Heusler InNi2Mn; GGA-PBEsol; magnetic moment 1.06 μB per atom; vs measured: saturation moment per atom = 1.085 μB (low-temperature magnetization)
Zn2CdMgO4 in #1, P1 ordering, 73% unlike pairs; SevenNet-l3i5 (machine-learned potential); cell volume per atom 13.4 A^3/atom
NbLu2LaO7 in #63; optB88-vdW (remark: doubtful: it includes the strain energy of another functional's geometry); ΔEf -3.65 eV atom⁻¹
In5SbAs4 in #8; SevenNet-l3i5 (machine-learned potential); K0 45 GPa
YSc4N5 in R-3m; SevenNet-0 (machine-learned potential); G_VRH 101.3 GPa; Young's modulus (Voigt–Reuss–Hill average) 258.0 GPa; stiffness matrix element C11 323.6 GPa; stiffness matrix element C12 123.9 GPa; stiffness matrix element C13 119.3 GPa; stiffness matrix element C33 335.9 GPa
MgAl in P2/m; LDA; density of states within about 0.2 eV of the Fermi energy 0.453 states/eV per atom
Pt2Cu3 in I4/mmm; SevenNet-0 (machine-learned potential) (remark: doubtful: it relaxed to a cell whose proportions differ from the given one's by over 8%); lowest q = 0 optical phonon frequency ν_opt (minus sign if imaginary) 51.93 cm^-1
bromargyrite (AgBr); PBE0@PBE; calculated band gap 2.68 eV; vs measured: band gap = 2.7 eV (rock-salt)
FeCuLi2O3 in #136; PBE+U; magnetic moment 0.71 μB per atom
MnLiF3 in #182; HSE (remark: not the ground state); calculated band gap 5.02 eV
TaVO4 in Cmmm; GGA-PBEsol (remark: not the ground state); largest local spin magnetic moment μ_spin 1.311 Bohr magnetons
MgAl2HfO6 in Imm2; GGA-PBE; orientationally averaged effective hole mass (harmonic average) 1.321 m0
MoO3, 2D sheet; HSE; valence band maximum below the vacuum level 9.58 eV
Co2NiSi6 in I4/mmm, -2% uniaxial strain along [110]; AM05; density of states within about 0.2 eV of the Fermi energy 0.254 states/eV per atom
Zn2ScSe3F in #187, at 4 gigapascals; r²SCAN; cell volume per atom 16.9 A^3/atom
Ni3CuAl4 in P4/mmm; LDA; density of states within about 0.2 eV of the Fermi energy 0.301 states/eV per atom
W2Se3Te, 2D sheet, +1.5% in-plane uniaxial strain perpendicular to the shortest lattice vector; GGA-PBE (remark: doubtful: the k-points may have missed a band edge, or a crossing of bands); electron effective mass m* 0.36 m0
CuNi2Ru in #65; LDA; ΔEf 0.13 eV atom⁻¹
W4As3Te2I3 in Pm; PBE+D3(BJ) (remark: doubtful); crystal density 9.610 g/cm3; c-axis lattice parameter 13.29 Å; mean distance between the iodine site and the 3 closest atoms 2.893 Å
Pb4Si3C in #156; GGA-PBEsol (remark: doubtful: it includes the strain energy of another functional's geometry); ΔEf 0.80 eV atom⁻¹
Nb2LiNaO6 in #146; PET-OMat-S (machine-learned potential); cell volume per atom 12.6 A^3/atom
NbScO4 in #115; GGA-PBEsol; cell volume per atom 10.4 A^3/atom
cubic TiPbO3 in #221; GW (G₀W₀@PBE); calculated band gap 2.83 eV
Pt2Fe in #164, keeping the FeCo2 lattice; MS2; magnetic moment 1.04 μB per atom
Ga2SeTe2, 2D sheet; PET-OMAD-S (machine-learned potential) (remark: without LO-TO splitting); highest phonon wavenumber at q = 0 (without LO–TO splitting) 187 cm^-1
LiAg3 in I4/mmm; GGA-PBEsol; density of states within about 0.2 eV of the Fermi energy 0.288 states/eV per atom; average band velocity magnitude at EF 10.77 10⁵ m/s
Sb2S3 in #166, (0001) in-plane biaxial strain of +1%; HSE06@PBE; calculated minimum direct energy gap 0.533 eV; vs measured: unstrained Sb2S3 (Pnma): smallest direct gap = 1.72 eV (single crystal, optical absorption)
AlGaP2 in #160, keeping the GaAlAs2 lattice; GGA-PBE; stiffness matrix element C33 110.6 GPa; stiffness matrix element C44 38.93 GPa; ν_VRH 0.127; longitudinal sound velocity vl (polycrystalline) 6.003 km s⁻¹; transverse sound velocity vt of the polycrystalline aggregate 3.924 km s⁻¹; ΘD (elastic) 445.9 K
Cs3CdCl5 in I4/mcm; GGA-PBEsol; cell volume per atom 34.7 A^3/atom
alpha-cristobalite SiO2 in #92; GGA-PBEsol; cell volume per atom 14.8 A^3/atom; vs measured: volume = 14.27 Å³/atom (diffraction)
Si7Ge in #215, under biaxial strain of +2.4% in the (001) plane, other dimensions fixed; GGA-PBEsol (remark: doubtful: the gap is so narrow that the bands may be inverted); orientationally averaged effective hole mass (harmonic average) 0.197 m0
dhcp Al in P63/mmc; WC; cell volume per atom 16.4 A^3/atom; vs measured: Al (Fm-3m): volume = 16.60 Å³/atom (diffraction)